First-principles data

Q: What does PBE give for YSc₂AlN₄ (#3)?
A: The calculated widest gap near the Fermi level is 0.674 eV and the calculated gap between filled and empty levels is 0.674 eV.

When bulk LiCl (NaCl structure, Fm-3m) is measured, the band gap is 9.4 eV.
Task: estimate the HSE06 result for the (10-10) surface of LiCl (P63mc) (3.4 Å film).
Answer: calculated smallest direct gap 7.286 eV

Experiment gives Zr (P63/mmc) a work function of 4.05 eV (photoelectric measurement).
Q: What does PBEsol give for the (001) zirconium surface (#225) (film thickness 6.7 Å)?
A: The work function is 3.9 eV.

Task: estimate the PBEsol result for Sc₃InSi₄O₁₄ (#5).
Answer: mean electron effective mass 0.65 m_e

Q: What does HSE06 give for SrPb3S2Se2 (R-3m)?
A: The calculated widest gap near the Fermi level is 1.341 eV and the calculated gap between filled and empty levels is 1.341 eV.

Q: What does PET-OMat-S+D3(BJ) (machine-learned potential) give for neutral Li in an interstitial position in ordered Sc₀.₈₇₅In₀.₁₂₅N (#12) (32 atoms per supercell, pure elements as reference)?
A: The formation energy is 2.3 eV.

Task: estimate the PBEsol result for the (110) TiVGe₂Si₂ surface (#22) (film thickness 8.2 Å).
Answer: density of states within about 0.2 eV of the Fermi level 0.743 states/eV per atom

Q: What does SCAN give for a neutral vacant Nb site in AlB2-type niobium diboride (in the niobium-rich limit, using a cell of 24 atoms) (remark: doubtful: it includes the strain energy of another functional's geometry)?
A: The formation energy is 1.7 eV.